Simulation summary

With r²SCAN, we obtain for Li2Cu(CN)3 (#8) a ΔE_f of -0.13 eV per atom.

Calculations on LuZnAlGe2 (#164) with r²SCAN yield a ΔE_f of -0.42 eV per atom.

Experimentally, HoBi (Fm-3m) has a formation enthalpy of -220.6 kJ/mol (powder, 298 K, Knudsen effusion mass spectrometry). Calculations on rock salt holmium monobismuthide with PBE yield a ΔE_f of -0.86 eV per atom.

Calculations on Nb2Mo (I4/mmm) (no spin) with r²SCAN yield a ΔE_f of -0.10 eV per atom.